First-principles data

Calculations on ε-Ag$_2$V$_4$O$_{11}$ with PBE+U yield a lattice constant a of 15.54 Å, a lattice constant b of 3.615 Å, a lattice constant c of 9.538 Å and a β of the conventional cell of 126.8 °. In the lab, it shows a = 15.48, b = 3.582, c = 9.537 Å (on the paper's own axes).
With PBE, we obtain for fcc Fe in Fm$\bar{3}$m (remark: not the ground state) a net moment of 1.04 μB/atom. Measurements on Fe (fcc, Fm-3m) find a saturation moment per atom of 2.5 μB (film, metastable fcc, epitaxial, high-spin, lattice constant 3.65 A).
Calculations on orthorhombic Hg$_2$Zn$_3$SeTe$_4$ in Imm2 (-1.5% (001) biaxial strain) with PBE yield a mean in-plane stress, positive in tension of -0.793 GPa.
With PET-OMat-S (machine-learned potential), we obtain for cubic barium titanium lead oxide (Ba$_2$TiPbO$_6$) in Fm$\bar{3}$m a volume of 14.7 Å³/atom.
Calculations on Mn3FeNi4 in P4/mmm (+2% biaxial strain in the (001) plane, other dimensions held) with PBEsol yield a largest spin moment on one atom of 3.474 μB and a mean in-plane stress, positive in tension of 6.423 GPa.
With MACE-MPA-0+D3(BJ) (machine-learned potential), we obtain for orthorhombic In$_3$Al$_3$AsSb$_5$ in Pmm2 (+1% (001) biaxial strain) an energy relative to the unstrained cell of 1.048 meV/atom and a mean in-plane stress, positive in tension of 0.545 GPa.
Calculations on monoclinic titanium tin selenide (TiSn$_3$Se$_8$) in C2/m with r²SCAN+D3(BJ) yield a volume of 25.3 Å³/atom.
Calculations on Mn3Pt in P-4m2 (-2.25% biaxial strain in the (001) plane) with LDA yield a net moment of 0.00 μB/atom.
Calculations on HfCrFe2 in P4/mmm (-2.4% uniaxial strain along [001]) with PBEsol yield a mean transverse strain of 0.823 %.
With RPBE, we obtain for antifluorite Na$_2$S (+1.6% (001) biaxial strain) an energy relative to the unstrained cell of 2.194 meV/atom and a mean in-plane stress, positive in tension of 0.866 GPa.
Calculations on Cr2O3 in R-3c (+1% biaxial strain in the (11-20) plane) with PET-OMat-S (machine-learned potential) yield a volume of 10.4 Å³/atom. In the lab, unstrained Cr2O3 (R-3c) shows a volume of 9.62 Å³/atom (diffraction).
Calculations on tetragonal hafnium molybdenum carbide (HfMoC$_2$) in P4/mmm with revTPSS yield a density of states within about 0.2 eV of the Fermi level of 0.392 states/eV per atom and a mean Fermi velocity of 6.748 10⁵ m/s.
With SevenNet-l3i5 (machine-learned potential), we obtain for orthorhombic barium niobium tin oxide (Ba$_3$Nb$_2$SnO$_9$) in Cmmm a volume of 14.6 Å³/atom.
Calculations on tetragonal GeBi$_2$Te$_4$ in I$\bar{4}$m2 with AM05 yield a theoretical band gap of 0.00 eV. In the lab, GeBi2Te4 (R-3m) shows a band gap of 0.2 eV.
Calculations on RuNi2AgAl4 in R-3m with PET-OMat-S (machine-learned potential) yield a bulk modulus of 148 GPa.
Calculations on monoclinic gallium aluminum nitride (Ga$_2$AlN$_3$) in Cm with MS2 yield a theoretical band gap of 2.61 eV. In experiments on Ga2AlN3 (alloy, P63mc), the band gap is 4.09 eV (film, photoluminescence peak).
With PET-OMAD-S (machine-learned potential), we obtain for hexagonal TaSiC$_2$ in P6$_3$mc a shear modulus (Hill average) of 87.20 GPa, a Young's modulus (Hill average) of 228.8 GPa, an elastic constant C11 of 346.9 GPa, an elastic constant C12 of 111.3 GPa, an elastic constant C13 of 129.7 GPa and an elastic constant C33 of 396.1 GPa.
Calculations on tetragonal PtS with LDA yield a volume of 17.9 Å³/atom. Experimentally, it has a volume of 18.36 Å³/atom (diffraction).
With PET-OMat-S (machine-learned potential), we obtain for trigonal zirconium indium sulfide (Zr$_2$InS$_3$) in P$\bar{3}$m1 an elastic constant C11 of 108.0 GPa, an elastic constant C12 of 34.94 GPa, an elastic constant C13 of 19.28 GPa, an elastic constant C33 of 38.11 GPa and an elastic constant C44 of -5.98 GPa.
With r2SCAN, we obtain for Ti6CN5 in C2/m (+2% biaxial strain in the (100) plane) a lattice constant a of 5.172 Å, a lattice constant b of 9.206 Å, a lattice constant c of 5.317 Å, a density of 5.158 g/cm³, a mean distance to the nearest neighbour of 2.120 Å and a shortest distance from N to its first shell of neighbours of 2.134 Å.
With TPSS, we obtain for an ultrathin sheet of cadmium tin oxide (CdSn$_5$O$_6$) a theoretical smallest direct gap of 1.704 eV.
With PBEsol, we obtain for monoclinic intermetallic PtPdAu$_2$ in P2/m (+0.75% uniaxial strain parallel to [100]) (remark: doubtful: the average over energy may be far from the value at the Fermi level itself, and can even change the other way) a density of states within about 0.4 eV of the Fermi level of 0.651 states/eV per atom.
Calculations on orthorhombic GeWO$_5$ in Amm2 with PET-OMAD-S (machine-learned potential) yield a shear modulus (Hill average) of 83.47 GPa, a Young's modulus (Hill average) of 218.5 GPa, a highest zone-centre vibration of the computed cell of 933.5 cm⁻¹, a Poisson's ratio (Hill average) of 0.309, a longitudinal speed of sound in a polycrystal of 6.856 km/s and a transverse speed of sound in a polycrystal of 3.604 km/s.
Calculations on orthorhombic HfSiO$_4$ in Imm2 with TPSS yield a volume of 23.9 Å³/atom. Experimentally, HfSiO4 (I41/amd) has a volume of 10.73 Å³/atom (diffraction).
With PBEsol, we obtain for rhombohedral copper zirconium tungsten oxide (Cu$_2$ZrWO$_6$) in R$\bar{3}$ an energy of formation of -1.94 eV/atom.
Calculations on cubic intermetallic LuReNiAl in F$\bar{4}$3m (+3.6% (001) biaxial strain) with PBEsol yield a volume of 15.9 Å³/atom.
With r2SCAN, we obtain for rhombohedral C in R$\bar{3}$ a density of 3.546 g/cm³, a mean distance to the nearest neighbour of 1.487 Å, a lattice constant a of 6.348 Å, a lattice constant c of 3.868 Å and a shortest distance from C to another atom of 1.473 Å. As measured, C (graphite, P63/mmc) has a density of 2.25 g/cm³ (fibre).
Calculations on rock salt CsCl (-2% (001) biaxial strain) with PBEsol yield a density of 3.523 g/cm³, a mean distance to the nearest neighbour of 3.381 Å, a shortest distance from Cs to its first shell of neighbours of 3.381 Å, a longest distance from Cs to its first shell of neighbours of 3.471 Å and a strain normal to the (001) plane of 0.602 %. When unstrained CsCl (halite type, Fm-3m) is measured, the density is 3.23 g/cm³ (high-temperature phase).
With PBE, we obtain for orthorhombic tungsten molybdenum oxide (W$_3$MoO$_{12}$) in Pmm2 ((001) biaxial strain, ε$_∥$ = +2.25%, ε$_⊥$ = 0) a theoretical band gap of 0.31 eV.
Calculations on A-type Gd$_2$O$_3$ with HSE06 yield a largest spin moment on one atom of 6.844 μB.
Calculations on hexagonal TiWS$_2$Se$_2$ in P$\bar{6}$m2 with r2SCAN (remark: doubtful: it includes the strain energy of another functional's geometry) yield an energy of formation of -0.96 eV/atom.
Calculations on cubic ScN with r2SCAN yield a volume of 11.5 Å³/atom. When it is measured, the volume is 11.46 Å³/atom (diffraction).